{"compound": "HfPtS₂Te₂", "space_group": "Pm, no. 6", "system": "Cl substituting for S (next to 1 Hf and 2 Pt), 1-in-8 replacement", "method": "optB88-vdW", "D(E) averaged from about 0.4 eV below to about 0.4 eV above EF [states/eV per atom]": 0.258}
{"compound": "Cu2GaAlO4", "space_group": "P-3m1", "system": "(10-10) surface, 5.0 Å film", "method": "r²SCAN", "E_vac − E_CBM [eV]": 3.69}
{"compound": "SiO₂ (010)", "space_group": "Pna2₁, no. 33", "system": "7.1-Å-thick slab", "experimental value": "SiO2 (amorphous): ionisation energy 9.4 eV", "method": "HSE06@PBE", "ionization energy [eV]": 9.38}
{"compound": "Ti2CO", "space_group": "R-3m", "system": "(10-10) surface, 4.3 Å film", "method": "GGA-PBEsol", "mean nearest-neighbour distance [angstrom]": 1.982, "distance between the top and bottom atomic planes of the slab [angstrom]": 4.336, "minimum nearest-neighbour distance [angstrom]": 1.898}
{"compound": "cubic CaTiO₃", "space_group": "Pm3̄m, no. 221", "experimental value": "CaTiO3 (Pnma): bulk modulus 170 GPa (in situ X-ray diffraction equation of state)", "method": "GGA-PBEsol", "bulk elastic modulus [GPa]": 190}
{"compound": "MnFe₂Ni₃", "space_group": "Pmmm, no. 47", "method": "GGA-PBEsol", "D(E) averaged from about 0.2 eV below to about 0.2 eV above EF [states/eV per atom]": 1.082, "spin polarization P close to the Fermi level [%]": 27.59, "maximum local spin moment [Bohr magnetons]": 2.432}
{"compound": "WMo (010)", "space_group": "Cmmm, no. 65", "system": "11.1-Å-thick slab", "method": "rev-vdW-DF2", "E_surf [J/m^2]": 3.35}
{"compound": "SnGeS₃", "space_group": "P2₁/c, no. 14", "system": "2D sheet, layer count 1", "experimental value": "bulk SnGeS3 (P21/c): band gap 2.23 eV", "method": "rev-vdW-DF2", "theoretical band-gap energy [eV]": 1.78}
{"compound": "Hf₂Zr₃MoN₆", "space_group": "Pm, no. 6", "method": "r²SCAN", "D(E) averaged from about 0.4 eV below to about 0.4 eV above EF [states/eV per atom]": 0.363}
{"compound": "Cd₂SSe", "space_group": "P3m1, no. 156", "system": "Te substituting for Se (site 1 of 3), 1-in-9 replacement", "method": "DFT-LDA", "remark": "doubtful: it includes the strain energy of another functional's geometry", "substitutional energy [eV]": 0.55}
{"compound": "Hf₂NbCN₂", "space_group": "P3m1, no. 156", "system": "neutral missing C atom, 24-site supercell, all Δμ = 0 relative to the elemental phases", "method": "MACE-MPA-0 (machine-learned potential)", "defect formation energy [eV]": 1.53}
{"compound": "GeSSe", "space_group": "P3m1, no. 156", "system": "2D sheet, layer count 1", "method": "LAK", "remark": "doubtful", "ionization energy [eV]": 5.89}
{"compound": "Pt₄Al₃Ge", "space_group": "R3, no. 146", "method": "GGA-PBEsol", "formation enthalpy [eV per atom]": -0.85}
{"compound": "Hf3TiO8", "space_group": "I-42m", "system": "neutral Hf vacancy (4-fold site), 24-atom cell, from the pure elements", "method": "GGA-PBE", "remark": "doubtful: it includes the strain energy of another functional's geometry", "defect formation energy [eV]": 16.61}
{"compound": "YLuSi2O7", "space_group": "C2", "method": "mBJ", "effective mass of electrons [m_0]": 1.97}
{"compound": "HfN", "space_group": "P63/mmc", "method": "GGA-PBE", "D(E) averaged from about 0.4 eV below to about 0.4 eV above EF [states/eV per atom]": 0.235}